DFT results

CsTaB2O6 (Pmn21) by r2SCAN meta-GGA => computed Eg^dir 4.20 eV
Na2ZnIn2S5 (C2/m) by HSE06 hybrid DFT => computed Eg^dir 2.13 eV
triclinic CuPd₂Cl₆ (P1̄) by r2SCAN+rVV10 => computed Eg^dir 0.61 eV
CsPbBr2Cl (Pnma) by HSE06 hybrid DFT => computed Eg^dir 2.77 eV [experiment: CsPbBr2Cl (alloy, Pnma): band gap 2.59 eV]
orthorhombic Na₂SiO₃ (Cmc2₁), NSP calculation by r2SCAN meta-GGA => computed Eg^dir 4.93 eV
monoclinic Li₄ZrTiO₆ (C2) by r2SCAN meta-GGA => computed Eg^dir 3.91 eV
tetragonal ZnGaBS₄ (I4̄) by HSEsol => computed Eg^dir 3.82 eV, mass density 3.55 g/cm³, energy above the convex hull of competing phases -9 meV per atom
(HNO3)2(Cl2) (P21/c) by r2SCAN+D4 => computed Eg^dir 2.52 eV
tetragonal CsMn₄As₃ (P4/mmm) by r2SCAN meta-GGA => computed Eg^dir 0.67 eV
tetragonal LiAlSiSe₄ (I4̄) by HSE06 hybrid DFT => computed Eg^dir 3.62 eV
cubic Na₃Sb by HSE06 hybrid DFT => computed Eg^dir 1.09 eV [experiment: Na3Sb (hexagonal, P63/mmc): band gap 1.1 eV (n-type photocathode)]
CsWOF5 (I4mm) by HSE06+D3 => computed Eg^dir 6.04 eV, mass density 3.12 g/cm³, energy above the convex hull of competing phases 53 meV per atom
trigonal LaCuZnAs₂ (P3m1) by HSE06 hybrid DFT => computed Eg^dir 1.08 eV
trigonal NaLa₃Fe₂O₉ (P3c1) by r2SCAN+U => computed Eg^dir 0.39 eV
monoclinic SrCd₂TeO₆ (P2₁) by HSE06 hybrid DFT => computed Eg^dir 3.02 eV
trigonal TlZnCl₄ (P3̄) by rev-vdW-DF2 => computed Eg^dir 1.43 eV
NaTe3 (P-3c1) by HSE06 hybrid DFT => computed Eg^dir 0.98 eV
trigonal RbAl(SeO₄)₂ (P3̄m1) by HSE06 hybrid DFT => computed Eg^dir 5.24 eV
rhombohedral SiHF₃ (R3m) by HSE06 hybrid DFT => computed Eg^dir 10.47 eV
triclinic BaGa₂SiTe₆ (P1) by HSEsol => computed Eg^dir 2.10 eV, mass density 5.43 g/cm³
trigonal MgCl₂ (P3̄1m) by r2SCANh => computed Eg^dir 6.12 eV, mass density 2.49 g/cm³ [experiment: MgCl2 (R-3m): band gap 9.2 eV, density 2.3 g/cm³ (298 K)]
TaBr5 (C2/m) by HSE06 hybrid DFT => computed Eg^dir 3.00 eV
tetragonal CuInI₂ (I4/mcm) by HSE06 hybrid DFT => computed Eg^dir 0.91 eV, mass density 5.64 g/cm³, energy above the convex hull of competing phases 49 meV per atom
rhombohedral KFe₇O₁₁ (R3̄m) by r2SCAN+U => computed Eg^dir 1.95 eV